Crystal; Symmetry; Case; Theory; Remark; Result; experiment
Al5Rh; P-62m; -; HSE; -; average DOS within approximately ±0.2 eV of the Fermi level 0.475 states/eV per atom; -
Sn6Ta5V; C2/m; -; WC; -; average DOS within approximately ±0.4 eV of the Fermi level 0.587 states/eV per atom; -
MoNb2P4Ta; P3m1; on the lattice of TaW2MoP4; LDA (VWN); -; average DOS within approximately ±0.2 eV of the Fermi level 0.313 states/eV per atom; -
ordered BeZn1.5Cd0.5Se1.5S0.5Te; P1; -; GGA-PBEsol; -; enthalpy of formation -0.57 eV/atom; -
MgTe; P-3m1; -; r2SCAN+D3(BJ); -; "minimum optical phonon frequency ω_min at the Γ point (imaginary modes negative) 61.75 cm-1; Tr(κL)/3 at 300 K 5.848 W/(m K); lattice thermal conductivity perpendicular to the c axis at 300 K 8.142 W/(m K); lattice thermal conductivity in the c direction at 300 K 1.261 W/(m K); mean κ_lat of the monoisotopic crystal at T = 300 K 5.975 W/(m K)"; -
ordered Mg0.75Zn0.25O; Cmmm; +3.6% biaxial strain in the (001) plane; r²SCAN; -; "longest Mg–neighbour distance in the first coordination sphere 2.184 Å; strain perpendicular to the (001) plane -1.617 %"; -
ordered Na0.2K0.4Rb0.4F; C2/m; -; GGA-PBEsol; -; enthalpy of formation -2.66 eV/atom; -
YZrBi; I4/mmm; -; r2SCAN+SOC; -; enthalpy of formation -0.67 eV/atom; -
ordered CaSn0.5Ge0.5Se2; P2/m; -; LDA; -; "mh* (harmonic average over directions) 0.274 m0; VRH shear modulus G 36.57 GPa; Young's modulus (Voigt–Reuss–Hill average) 91.06 GPa; Hill-averaged Poisson ratio 0.245; longitudinal sound velocity vl (polycrystalline) 4.662 km s⁻¹"; -
ordered In0.4Ga0.6As0.8Sb0.2; R3m; -1% biaxial strain in the (0001) plane; r²SCAN; -; "ΔE vs. the undeformed cell 2.143 meV per atom; mean in-plane stress σ∥ (positive = tensile) -1.322 GPa"; -
half-Heusler RuTeZr; -; +1.6% uniaxial strain along [111]; PET-OMat-S (machine-learned potential); without LO-TO splitting; highest-frequency Γ mode without LO–TO splitting 203 cm-1; -
pyrite-type O2Pb; -; -; SG4; -; cell volume per atom 13.0 Å3/atom; O2Pb (P42/mnm): volume 13.87 Å³/atom (diffraction)
Mo2N3Ti2; C2/m; -; GGA-PBEsol; -; cell volume per atom 10.6 Å3/atom; -
Ba3SrAu2O4Br2; Cm; on the lattice of Ba3SrAu2O4I2; r²SCAN; -; "mean nearest-neighbour distance 2.438 Å; average of the 18 shortest interatomic distances from the Br site 3.960 Å"; -
ordered ScP0.25Sb0.75; Cmmm; -; PBEsol+SOC; -; calculated electronic band gap 0.00 eV; -
LiNaRaSe4Sn; I-4; +2.4% uniaxial strain along [001]; r²SCAN; -; "ΔE vs. the undeformed cell 1.481 meV per atom; uniaxial stress (tension positive) 0.651 GPa"; -